Computed values

At the hybrid DFT (HSE06) level, B19 TiPt (space group Pmma) (+2.25% shear strain between [100] and [010]) shows a calculated bandgap of 0.0 eV.

At the DFT (r2SCAN) level, monoclinic ordered Cs0.25Rb0.75I2 (space group #8) shows a Hill shear modulus of 2.54 GPa, a Young's modulus (Voigt–Reuss–Hill average) of 6.91 GPa, a ν (Hill average) of 0.363, an aggregate compressional wave velocity VP of 1.804 km s⁻¹ and a polycrystalline transverse sound velocity of 0.836 km s⁻¹.

According to sX-LDA, orthorhombic tin (space group #63) (remark: doubtful: the gap is so narrow that the bands may be crossed or inverted) has a calculated Eg (direct) of 0.141 eV. In experiments on Sn (Fd-3m), the band gap is 0 eV (at an unstated temperature).

At the DFT (r2SCAN) level, orthorhombic NbMo3 (space group #71) shows an electronic DOS in a window of about ±0.4 eV centered on the Fermi energy of 0.516 states/eV per atom.